{"compound": "La3AgSnS7 (lanthanum silver tin sulfide)", "space_group": "P63, hexagonal", "system": "start: r²SCAN", "method": "GW (G0W0@r²SCAN)", "computed band gap [eV]": 3.28}
{"compound": "schafarzikite-type ZnSb2O4", "method": "HSE06 hybrid DFT", "computed band gap [eV]": 3.65}
{"compound": "Hg3(BO3)(PO4)", "space_group": "Pna21, orthorhombic", "method": "DD-r²SCANH with spin-orbit coupling", "computed band gap [eV]": 3.39}
{"compound": "SrTi(AsO4)2", "space_group": "C2/m, monoclinic", "method": "HSE06 hybrid DFT", "computed band gap [eV]": 4.23}
{"compound": "BiAlS3", "space_group": "Ama2", "method": "G0W0 with spin-orbit coupling", "computed band gap [eV]": 2.45}
{"compound": "PdSe2 (palladium selenide)", "space_group": "C2/c, monoclinic", "method": "r²SCANh", "computed band gap [eV]": 0.75, "experimental value": "PdSe2 (Pbca): band gap = 0.4 eV (powder, resistivity)"}
{"compound": "Al27AsP26", "space_group": "F-43m, cubic", "method": "B3LYP", "computed band gap [eV]": 2.97}
{"compound": "Ba2YAg5S6", "space_group": "C2/m", "method": "G0W0 with spin-orbit coupling", "computed band gap [eV]": 2.37}
{"compound": "K2NpO4 (potassium neptunium oxide)", "space_group": "I4/mmm, tetragonal", "method": "r2SCAN meta-GGA", "computed band gap [eV]": 1.66}
{"compound": "ilmenite-type MgGeO3", "method": "HSE06 hybrid DFT", "computed band gap [eV]": 5.94, "experimental value": "MgGeO3 (Pbca): optical gap = 5.68 eV (polycrystal, 295 K, diffuse reflectance)"}
{"compound": "TlSbCl4", "space_group": "P21/c", "method": "HSE06 hybrid DFT", "computed band gap [eV]": 4.18}
{"compound": "Sb8O(NO3)(PO4)7", "space_group": "Cm, monoclinic", "method": "G0W0 with spin-orbit coupling", "computed band gap [eV]": 4.73}
{"compound": "Ga7Re(BF4)8", "space_group": "P1, triclinic", "method": "HSEsol", "computed band gap [eV]": 2.56}
{"compound": "Er2Te4O11", "space_group": "C2/c, monoclinic", "method": "HSE06 hybrid DFT", "remark": "4f levels left out", "computed band gap [eV]": 4.62}
{"compound": "SrCaZr7O16 (strontium calcium zirconium oxide)", "space_group": "R3, rhombohedral", "method": "r²SCAN0", "computed band gap [eV]": 6.84}
{"compound": "Sr12Lu23InO48 (strontium lutetium indium oxide)", "space_group": "Cm, monoclinic", "method": "HSE06 hybrid DFT", "computed band gap [eV]": 4.77}
{"compound": "SnSi15S32", "space_group": "I-4, tetragonal", "method": "DD-RSH-CAM with spin-orbit coupling", "computed band gap [eV]": 4.68}
{"compound": "Ga16BiAs11P4", "space_group": "I-42m", "method": "r²SCANh", "computed band gap [eV]": 1.44}
{"compound": "Bi7O5F11", "space_group": "C2, monoclinic", "method": "DD-r²SCANH with spin-orbit coupling", "computed band gap [eV]": 5.77, "experimental value": "band gap = 4.05 eV (UV-vis diffuse reflectance)"}
{"compound": "Sr3Ga2O6", "space_group": "R3c", "method": "r²SCAN+U", "computed band gap [eV]": 3.68}
{"compound": "Mg2WO5 (magnesium tungsten oxide)", "space_group": "Cmcm, orthorhombic", "method": "r²SCANh", "computed band gap [eV]": 3.72}
{"compound": "C-type Sc2O3", "method": "PBE0", "computed band gap [eV]": 6.47, "experimental value": "band gap = 5.7 eV"}
{"compound": "GeSi7", "space_group": "P-43m, cubic", "method": "HSE06 hybrid DFT", "computed band gap [eV]": 0.97}
{"compound": "Bi3ZrGe6O18", "space_group": "P3, trigonal", "method": "HSE06 hybrid DFT", "computed band gap [eV]": 1.07}